Within r²SCAN, LaSe2 (Immm) (+0.75% equibiaxial strain in (010)) is found to have a cell volume per atom of 30.1 Å^3/atom. LuMoO4Cl (P-1) was studied in optB88-vdW, where its cell volume per atom equals 16.9 Å^3/atom. In the lab, YAlO3 (P63/mmc) shows a volume of 12.34 Å³/atom (diffraction). Within r²SCAN, YAlO3 (P6_3cm) is found to have a cell volume per atom of 11.7 Å^3/atom. ScTiW4 (F-43m) was studied in PET-OMAD-S (machine-learned potential), where its cell volume per atom equals 17.4 Å^3/atom. Zr2S (P6_3/mmc) was studied in OFR2, where its cell volume per atom equals 20.0 Å^3/atom. LiCuSc2Se4 (I-42m) was studied in r2SCAN+D3(BJ)-ATM, where its cell volume per atom equals 24.8 Å^3/atom. Within PET-OMAD-S (machine-learned potential), infinite-layer SrCuO2 (P4/mmm) (+1.6% biaxial strain in the (001) plane) is found to have a cell volume per atom of 13.2 Å^3/atom. TiSi (Cmcm) was studied in GGA-PBEsol (remark: doubtful: it relaxed to a cell whose proportions differ from the given one's by over 8%), where its cell volume per atom equals 14.5 Å^3/atom. Within LDA, CrIrTe (Cmcm) is found to have a cell volume per atom of 19.2 Å^3/atom. Within rVV10, Kr (Pm-3n) (pressure: 6 GPa) is found to have a cell volume per atom of 30.7 Å^3/atom. Within r²SCAN, Rb2MgGeTe4 (I-42m) is found to have a cell volume per atom of 35.9 Å^3/atom. Within HSEsol, In2S (C2/m) is found to have a cell volume per atom of 24.8 Å^3/atom. Within HSE06, ScPtPd2 (P4/mmm) (at 5 GPa) is found to have a cell volume per atom of 15.3 Å^3/atom. Within r²SCAN, Y2RuCo3 (R-3m) is found to have a cell volume per atom of 16.3 Å^3/atom. Within HSE12s, AuPt (Pmmn) is found to have a cell volume per atom of 16.3 Å^3/atom. Within PET-OMat-S (machine-learned potential), BeTe (P42/mnm) (at 2 GPa) is found to have a cell volume per atom of 23.0 Å^3/atom. Within HSE06, KNaCs2Se2 (P4mm) is found to have a cell volume per atom of 41.2 Å^3/atom. Within GGA-PBEsol, Ga3B2P5 (Imm2) is found to have a cell volume per atom of 16.2 Å^3/atom. Within GGA-PBEsol, CaMg4Ge3 (P4/mmm) is found to have a cell volume per atom of 21.7 Å^3/atom. CaNi2P2 (I4/mmm) was studied in HSE06, where its cell volume per atom equals 14.0 Å^3/atom. Experiment gives unstrained Ta2O5 (Pmmm) a volume of 12.73 Å³/atom (diffraction). Ta2O5 (Cmmm) (+1.2% equibiaxial strain in (100)) was studied in r²SCAN, where its cell volume per atom equals 14.0 Å^3/atom. LiSr2AgO4 (P4/mmm) (-3% uniaxial strain along [001]) was studied in GGA-PBEsol, where its cell volume per atom equals 13.3 Å^3/atom. MgSe (P3m1) was studied in r2SCAN+D3(BJ)+SOC, where its cell volume per atom equals 25.9 Å^3/atom. Within MACE-MPA-0+D3(BJ) (machine-learned potential), RbCs2OCl (P4/mbm) is found to have a cell volume per atom of 34.7 Å^3/atom. YFe2GeSi (I4mm) was studied in mBEEF (remark: doubtful: it relaxed to a cell whose proportions differ from the given one's by over 8%), where its cell volume per atom equals 15.9 Å^3/atom. Mg5CdO6 (P-3m1) was studied in PET-OMAD-S (machine-learned potential), where its cell volume per atom equals 10.0 Å^3/atom. Within GGA-PBEsol, NdInOSe2 (P4/nmm) (at 1.5 GPa) is found to have a cell volume per atom of 20.6 Å^3/atom. PbCd2ZnSe4 (Pm) was studied in SevenNet-0 (machine-learned potential), where its cell volume per atom equals 30.3 Å^3/atom. Within GGA-PBEsol, LuNi4Au (F-43m) is found to have a cell volume per atom of 13.2 Å^3/atom. Within rVV10, TlIn3H4S4 (P1) is found to have a cell volume per atom of 22.9 Å^3/atom. In the lab, unstrained Sr3V2O8 (R-3m) shows a volume of 14.10 Å³/atom (diffraction). palmierite-type Sr3V2O8 (+1.5% equibiaxial strain in (10-10)) was studied in r2SCAN+SOC, where its cell volume per atom equals 14.3 Å^3/atom. Within WC, HfCu2Zn (Fm-3m) is found to have a cell volume per atom of 14.0 Å^3/atom.